DFT-r2SCAN run on Sc3TiN4 [Cmmm], (201) facet finished: electron work function = 2.5 eV
r²SCAN, against HSE06's band edges run on GaAl3O6 [R3], interstitial Cl finished: donor ionization energy ΔED from the conduction band edge = 3.40 eV, acceptor transition level relative to the valence band maximum = 3.43 eV, min(ET − EV, EC − ET) for the deepest defect level = 3.40 eV
r²SCAN+rVV10 run on HgBe7Te8 [P3m1] finished: E_form = -0.4 eV atom⁻¹
DFT-r2SCAN run on Bi2Mn3InO11 [Pn-3], (111) facet finished: surface energy per unit area = 0.7 J/m^2
DFT-r2SCAN run on ThZrSb [P4/nmm] finished: mean energy for a set of vacant lattice sites = 2.19 eV
DFT-r2SCAN run on Si2C [P4_2/ncm] finished: calculated E_gap = 1.2 eV
DFT-r2SCAN run on Li2NpGe2 [I4/mmm] finished: mass density = 6.91 g/cm^3, ΔE vs. competing phases = 12 meV atom⁻¹, cohesive energy Ec = 3.56 eV atom⁻¹, Fermi-level density of states = 0.26 per eV per atom
DFT-r2SCAN run on BaLaScIrSiO3 [P4/nmm], (001) surface finished: surface energy per unit area = 0.6 J/m^2
DFT-r2SCAN run on La7YZr6N14 [R-3], (3-1-24) surface finished: surface energy per unit area = 1.0 J/m^2
DFT-r2SCAN run on AgCu2O4 [P2_1/c] finished: bulk elastic modulus = 68 GPa
r²SCAN+rVV10 run on CuNbSe2 [Pbca] finished: E_form = -0.7 eV atom⁻¹
DFT-r2SCAN run on NaYSiO4 [Pnma] finished: calculated Eg (direct) = 5.14 eV, calculated band-gap energy (incl. SOC) = 4.98 eV
DFT-r2SCAN run on Hf3Ge [I-4], (110) facet finished: surface energy per unit area = 1.8 J/m^2
DFT-r2SCAN run on Th3Os2Ir2Si4 [Immm] finished: net magnetic moment μ = 0.0 μB per atom
DFT-r2SCAN run on Ga2GeO5 [Pnnm] finished: volume = 12 Å³ per atom
DFT-r2SCAN run on Sc3AlO6 [R-3] finished: E_form = -3.7 eV atom⁻¹
r²SCAN+rVV10 run on Al7Te10 [R32], (11-20) surface finished: surface energy per unit area = 0.3 J/m^2
DFT-r2SCAN run on Sc2Ni2In [P4/mbm] finished: elongation of the Wulff shape = 1, equilibrium crystal shape (ECS) flatness = 1.12, surface area fraction of the dominant form on the equilibrium crystal shape = 36 %, area-weighted mean surface energy from the Wulff construction = 1.46 J/m^2, ΔEf (5 nm particle) = -0.339 eV atom⁻¹, degree of sphericity of the equilibrium crystal habit = 0.96
DFT-r2SCAN run on TcZn3In8Sn4P16 [P-4m2] finished: mass density = 4.69 g/cm^3, ΔE vs. competing phases = 80 meV atom⁻¹, cohesive energy Ec = 3.30 eV atom⁻¹, Fermi-level density of states = 0.21 per eV per atom
r²SCAN+rVV10 run on ordered Ba0.5Sr0.5Te [R-3m] finished: E_form = -2.1 eV atom⁻¹
r²SCAN+rVV10 run on NaLiCd2Al2F12 [P321] finished: mass density = 4.17 g/cm^3, ΔE vs. competing phases = 9 meV atom⁻¹, cohesive energy Ec = 4.59 eV atom⁻¹
DFT-PBEsol run on Ba4SrNiBi2 [Pbam] finished: volume = 38 Å³ per atom
DFT-r2SCAN run on AlSnTaO6 [P42nm] finished: volume = 11 Å³ per atom
r²SCAN+rVV10 run on RhTeBr [Pmmn] finished: volume = 25 Å³ per atom
DFT-HSE06 run on Gd3Mg2Si3O11N [I-4] finished: calculated E_gap = 3.6 eV
DFT-r2SCAN run on Sr2CaSbBO3 [P6_3/m] finished: net magnetic moment μ = 0.0 μB per atom
DFT-HSE06 run on chalcopyrite CuInS2 [I-42d] finished: volume = 22 Å³ per atom [lab value: volume = 21.04 Å³/atom (diffraction)]
r²SCAN+rVV10 run on layered perovskite K2MgF4 finished: volume = 14 Å³ per atom
DFT-r2SCAN run on Mo5B5Sb [Cmmm] finished: mass density = 8.02 g/cm^3, ΔE vs. competing phases = 64 meV atom⁻¹, cohesive energy Ec = 6.02 eV atom⁻¹, Fermi-level density of states = 0.35 per eV per atom
DFT-r2SCAN run on Heusler Cu2HfAl [Fm-3m], (221) facet finished: surface energy per unit area = 2.0 J/m^2
r²SCAN+rVV10 run on PbO [Pnma] finished: net magnetic moment μ = 0.0 μB per atom
r²SCAN+rVV10 run on Na3(OH)Te [R3m], (01-12) surface finished: surface energy per unit area = 0.5 J/m^2